Calculated properties

formula  space group  system  functional  result  experiment
stannite Cu2HgSnTe4  -  Au on the Sn site, 1/4 substitution  DFT-r2SCAN  lattice parameter a 6.226 Å; c 12.29 Å; doped-site bond distance d_avg, averaged over the 4 nearest neighbours 2.687 Å; change in cell volume per atom -1.666 %  -
WMo3Se8  P-6m2  Sc on the W site, 1/4 substitution  r2SCAN+D3(BJ)  lattice parameter a 3.325 Å; c 25.94 Å; doped-site bond distance d_avg, averaged over the 6 nearest neighbours 2.600 Å; change in cell volume per atom 1.067 %  -
Ba3InSe4Br  Fmmm  -  DFT-r2SCAN  lattice parameter a 12.37 Å; cell parameter along the b axis 12.37 Å; c 15.07 Å  -
RbVN2  Fd-3m  -  DFT-r2SCAN  lattice parameter a 8.241 Å  -
Nb2MoGa2  P4/mbm  -  DFT-r2SCAN  lattice parameter a 6.761 Å; c 3.533 Å; ρ 8.662 g/cm3; nearest-neighbor distance averaged over all atoms 2.545 Å; minimum atomic pair distance r_min 2.447 Å  -
MgZn3Se4  P-43m  P on the Se site, 1/16 substitution  DFT-r2SCAN  lattice parameter a 5.723 Å; doped-site bond distance d_avg, averaged over the 4 nearest neighbours 2.355 Å; change in cell volume per atom -0.702 %  -
Ga5Al7  C2/m  -  DFT-r2SCAN  lattice parameter a 14.74 Å; cell parameter along the b axis 2.835 Å; c 10.75 Å; ρ 4.497 g/cm3; nearest-neighbor distance averaged over all atoms 2.813 Å; lattice angle β of the conventional cell 117.9 °  -
YWN3  Pm  O substituting for N (site 2 of 3), 1 in 21  DFT-r2SCAN  lattice parameter a 3.987 Å; cell parameter along the b axis 3.648 Å; c 5.561 Å; mean shortest interatomic distance from the doping site 1.833 Å; change in cell volume per atom -0.914 %  -
Ba2In2O5  Ima2  Tl on the In site (4-fold site), x_Tl = 12.5%  DFT-HSE06  lattice parameter a 16.73 Å; cell parameter along the b axis 6.135 Å; c 5.983 Å; doped-site bond distance d_avg, averaged over the 4 nearest neighbours 2.144 Å; change in cell volume per atom 0.427 %  -
La2Nb2O5S2  I4/mmm  N on the O site (4-fold site), x_N = 20%  DFT-r2SCAN  lattice parameter a 4.020 Å; c 23.27 Å; doped-site bond distance d_avg, averaged over the 2 nearest neighbours 2.034 Å; change in cell volume per atom 0.139 %  -
famatinite Cu3SbS4  -  Ti on the Sb site, 1/4 substitution  DFT-r2SCAN  lattice parameter a 5.345 Å; c 10.68 Å; doped-site bond distance d_avg, averaged over the 4 nearest neighbours 2.304 Å; change in cell volume per atom -1.545 %  -
K3SiTe3  C2/m  -  DFT-HSE06  lattice parameter a 9.728 Å; cell parameter along the b axis 13.84 Å; c 8.930 Å  a = 9.652, b = 13.621, c = 8.902 Å (on the paper's own axes)
Mn2Pd4InBi  C2/m  -  DFT-PBEsol  lattice parameter a 7.825 Å; cell parameter along the b axis 4.516 Å; c 7.896 Å; ρ 10.84 g/cm3; nearest-neighbor distance averaged over all atoms 2.703 Å; average nearest-neighbor distance around In (CN = 8) 2.738 Å  -
W4Ge3Si5  Amm2  Al on the Si site (next to 3 Ge, 2 Si and 5 W), x_Al = 5%  DFT-r2SCAN  lattice parameter a 9.215 Å; cell parameter along the b axis 4.606 Å; c 7.962 Å; doped-site bond distance d_avg, averaged over the 10 nearest neighbours 2.664 Å; change in cell volume per atom 0.281 %  -
Sc2S3  -  Bi substituting for S (3-fold site) in a sheet, 1 in 21  DFT-r2SCAN  lattice parameter a 3.738 Å; vertical distance between the top and bottom atoms 6.606 Å; doped-site bond distance d_avg, averaged over the 3 nearest neighbours 2.987 Å; change in the in-plane area per atom 0.175 %  -
W7Cr6  R-3m  -  DFT-r2SCAN  lattice parameter a 4.831 Å; c 26.88 Å; ρ 14.66 g/cm3; nearest-neighbor distance averaged over all atoms 2.527 Å; minimum atomic pair distance r_min 2.370 Å  -
C54-TiSi2  -  Mg on the Ti site, 1/12 substitution  DFT-r2SCAN  lattice parameter a 4.778 Å; cell parameter along the b axis 8.258 Å; c 8.586 Å; doped-site bond distance d_avg, averaged over the 10 nearest neighbours 2.759 Å; change in cell volume per atom 1.151 %  -
BaRh2Zn  R3m  -  DFT-r2SCAN  lattice parameter a 4.403 Å; c 16.60 Å; ρ 7.299 g/cm3; nearest-neighbor distance averaged over all atoms 2.675 Å; minimum atomic pair distance r_min 2.550 Å  -
orthorhombic CuGeO3  -  -  r2SCAN+D3(BJ)  lattice parameter a 8.190 Å; cell parameter along the b axis 2.945 Å; c 4.841 Å; ρ 5.239 g/cm3; nearest-neighbor distance averaged over all atoms 1.792 Å; average nearest-neighbor distance around Ge (CN = 4) 1.764 Å  a = 8.475, b = 2.943, c = 4.802 Å (on the paper's own axes), density 5.11 g/cm³
Fe4Co2PtNi9  Pmmm  -  DFT-r2SCAN  lattice parameter a 3.563 Å; cell parameter along the b axis 3.583 Å; c 14.10 Å  -
Mg2Cd3S3Se2  Imm2  Cl on the S site (site 2 of 3), 1/9 substitution  DFT-r2SCAN  lattice parameter a 4.202 Å; cell parameter along the b axis 4.232 Å; c 29.40 Å; doped-site bond distance d_avg, averaged over the 4 nearest neighbours 2.728 Å; change in cell volume per atom 2.172 %  -
wurtz-stannite MgCu2SiS4  -  Te on the S site (site 2 of 3), 1/16 substitution  DFT-HSE06  lattice parameter a 7.637 Å; cell parameter along the b axis 6.494 Å; c 6.272 Å; doped-site bond distance d_avg, averaged over the 4 nearest neighbours 2.564 Å; change in cell volume per atom 2.470 %  -
wurtzite InP  -  -  DFT-r2SCAN  lattice parameter a 4.169 Å; c 6.846 Å  InP (P63mc): a = 4.142, c = 6.801 Å (nanostructure, X-ray diffraction)
Pb8S3Se4Te  P4/mmm  Br substituting for Se (site 2 of 2), 1 in 8  DFT-r2SCAN  lattice parameter a 4.379 Å; c 24.65 Å; doped-site bond distance d_avg, averaged over the 6 nearest neighbours 3.154 Å; change in cell volume per atom 1.179 %  -